Co4Ni3Cu in Pmmm
functional: LDA
longest Co–neighbour distance in the first coordination sphere: 2.466 angstrom

LaYAlGaO₆ in #146, +1.5% biaxial strain in the (0001) plane
functional: PBE
calculated Eg: 4.2 eV

1T-TaS2 in P-3m1
functional: PET-OMAD-S (machine-learned potential)
remark: doubtful: it includes the strain energy of another functional's geometry
E_f: -1.1 eV per atom
observed: TaS2 (phase not stated): formation enthalpy -354 kJ/mol (298.15 K)

MgVPBr in #25
functional: PBE
remark: doubtful: it includes the strain energy of another functional's geometry
E_f: -0.4 eV per atom

TaNb₃AsP₃ in #25, +1.5% uniaxial strain along [100]
functional: RPBE
remark: doubtful
density of states within about 0.2 eV of the Fermi energy: 0.114 states/eV per atom

Ta₅NbN₃ in #8, -2% biaxial strain in the (001) plane
functional: PBE
density of states within about 0.2 eV of the Fermi energy: 0.361 states/eV per atom
strain energy: 15.84 meV per atom
avg. in-plane stress (+ = tension): -9.842 GPa

Pb₂Hg₃S₅ in #119, -1% biaxial strain in the (001) plane
functional: PBEsol
unit cell dimension a: 4.230 angstrom
unit-cell edge length c: 31.95 angstrom
crystallographic density Dx: 6.833 g/cm3
average nearest-neighbor distance ⟨dNN⟩: 2.630 angstrom
shortest center-to-vertex distance in the Hg coordination polyhedron: 2.554 angstrom
longest Hg–neighbour distance in the first coordination sphere: 2.555 angstrom

AuGaCl₄ in #12
functional: RPBE
remark: doubtful
hole eff. mass (directional harmonic avg.): 3.374 m_0

Sr₂ScTaO₆ in #123, +1.8% shear strain between [110] and [001]
functional: r²SCAN
calculated Eg: 1.7 eV

YBiV₂O₈ in #119, +3% biaxial strain in the (110) plane
functional: HSE06
calculated direct gap Eg,dir: 4.259 eV
observed: unstrained Bi0.5Y0.5VO4 (alloy, I41/amd): band gap 2.7 eV (diffuse reflectance onset)

zinc blende HfC in #216, +1.5% uniaxial strain along [001]
functional: PBE
remark: doubtful: the gap is so narrow that the bands may be inverted
hole eff. mass (directional harmonic avg.): 0.693 m_0

Pb₂TiSnO₆ in #225
functional: LAK
conduction-band effective mass: 0.31 m_0

Ga₂NP in #156, +2.4% uniaxial strain along [0001]
functional: r2SCAN+SOC
calculated Eg: 0.0 eV

Ti₃Si₃N₈ in #174
functional: PBE
calculated Eg: 1.9 eV

BaMg₂Bi₂ in #164, -3% biaxial strain in the (0001) plane
functional: PBE
ε⊥ (normal to the (0001) plane): 1.912 %

PbSe, isolated sheet
functional: PBEsol
average nearest-neighbor distance ⟨dNN⟩: 2.787 angstrom
z_max − z_min of the atomic positions: 2.825 angstrom
unit cell dimension a: 4.322 angstrom
average distance from the Pb site to its 5 nearest neighbors: 3.003 angstrom

3C-SiC, +1.2% uniaxial strain along [001]
functional: PBEsol
remark: without LO-TO splitting
highest-frequency Γ mode without LO–TO splitting: 783 1/cm
observed: unstrained SiC (3C (zinc blende), F-43m): highest zone-centre phonon 797.5 cm⁻¹ (292 K, FTIR reflectance)

Al₃N₂Sb in #156
functional: LDA
volume: 15 A^3/atom

La₂MnSiO₆ in #123
functional: MACE-MPA-0 (machine-learned potential)
remark: without LO-TO splitting
highest-frequency Γ mode without LO–TO splitting: 839 1/cm

HfS2 in P21/c
functional: PBE
E_f: -1.5 eV per atom

tetragonal BaTiO₃
functional: GLLB-SC
conduction-band effective mass: 0.76 m_0
observed: electron mass 6.5 m_e

Hf₃ZrO₈ in #115, +1.6% biaxial strain in the (100) plane
functional: PET-MAD-S 1.6 (machine-learned potential)
strain energy: 5.437 meV per atom
avg. in-plane stress (+ = tension): 4.577 GPa

CdCl2 in P-4m2
functional: r2SCAN+rVV10
volume: 27 A^3/atom
observed: CdCl2 (R-3m): volume 24.94 Å³/atom (diffraction)

YFe3GaBi in P-6m2, on the lattice of YRu3GaBi
functional: PBE
density of states within about 0.2 eV of the Fermi energy: 0.628 states/eV per atom
largest atomic spin magnetic moment: 2.455 Bohr magnetons

HfZr₂NbO₈ in #82
functional: PBE
volume: 11 A^3/atom

Ga₂BSb₃ in #156, at 1.5 GPa
functional: r²SCAN
remark: doubtful
crystallographic density Dx: 5.781 g/cm3

MnGeO₄ in #65, -1% biaxial strain in the (001) plane
functional: PBE
volume: 10 A^3/atom

GeSi₁₁C₂ in #160
functional: PBEsol
density of states within about 0.4 eV of the Fermi energy: 0.119 states/eV per atom

Cd₅HgS₆ in #156, +1.12% shear strain between [0001] and [11-20]
functional: r²SCAN
conduction-band effective mass: 0.13 m_0

PdFe3 in R-3m
functional: PBEsol
density of states within about 0.2 eV of the Fermi energy: 0.951 states/eV per atom
⟨vF⟩: 2.850 10⁵ m/s
degree of spin polarisation around EF: -61.20 %
largest atomic spin magnetic moment: 2.726 Bohr magnetons

WMoS₂Se₂ in #6, -0.5% biaxial strain in the (001) plane
functional: r²SCAN
hole eff. mass (directional harmonic avg.): 0.806 m_0

MoGe2 in Pnma, +2.4% uniaxial strain along [100]
functional: PBEsol
unit cell dimension a: 6.475 angstrom
b lattice parameter: 3.409 angstrom
unit-cell edge length c: 8.518 angstrom
crystallographic density Dx: 8.522 g/cm3
average nearest-neighbor distance ⟨dNN⟩: 2.588 angstrom
shortest center-to-vertex distance in the Mo coordination polyhedron: 2.560 angstrom
observed: MoGe2 (Pnma): a = 6.343, b = 3.451, c = 8.582 Å (diffraction, on the paper's own axes); unstrained MoGe2 (β, MoSi2 type, I4/mmm): density 8.91 g/cm³ (X-ray)